When Li2CdGeS4 (Pmn21) is measured, the volume is 21.10 Å³/atom (296 K, diffraction). According to r²SCAN0, Li2CdGeS4 in Pmn21 has a volume per atom of 21.1 Å^3/atom.

Measurements on SrPbO3 (Pnma) find a volume of 14.54 Å³/atom (diffraction). At the vdW-DF2 level, orthorhombic SrPbO3 in Pnma shows a volume per atom of 16.3 Å^3/atom.

According to revPBE, BeTe in F-43m has a volume per atom of 23.2 Å^3/atom.

As measured, TaYO4 (P2/c) has a volume of 12.22 Å³/atom (diffraction). At the HSE06+D3 level, M'-TaYO₄ in P2/c shows a volume per atom of 11.9 Å^3/atom.

According to MS2, Cu₂SrO₂ in I4₁/amd has a volume per atom of 14.6 Å^3/atom.

Experiment gives CaMgC2O6 (R-3) a volume of 10.67 Å³/atom (297 K, diffraction). At the vdW-DF-cx level, dolomite (CaMgC₂O₆) shows a volume per atom of 10.7 Å^3/atom.

According to r²SCAN-L, D022 TiAl3 in I4/mmm has a volume per atom of 15.5 Å^3/atom.

When LaSb (Fm-3m) is measured, the volume is 34.35 Å³/atom (diffraction). According to DFT (PBE), rock-salt LaSb in Fm-3m has a volume per atom of 35.1 Å^3/atom.

As measured, BAs (F-43m) has a volume of 13.63 Å³/atom (diffraction). According to B3LYP, c-BAs has a volume per atom of 14.0 Å^3/atom.

Experiment gives CdEr2S4 (Fd-3m) a volume of 24.42 Å³/atom (diffraction). At the optB86b-vdW level, CdEr₂S₄ spinel shows a volume per atom of 24.6 Å^3/atom.

Measurements on Si (Fd-3m) find a volume of 20.02 Å³/atom (diffraction). According to HSE06+D3, diamond cubic Si in Fd-3m has a volume per atom of 19.6 Å^3/atom.

As measured, Sr2V3O18Se5 (Pnma) has a volume of 14.57 Å³/atom (293 K, diffraction). According to r²SCAN+D3, Sr₂V₃O₁₈Se₅ in Pnma has a volume per atom of 14.2 Å^3/atom.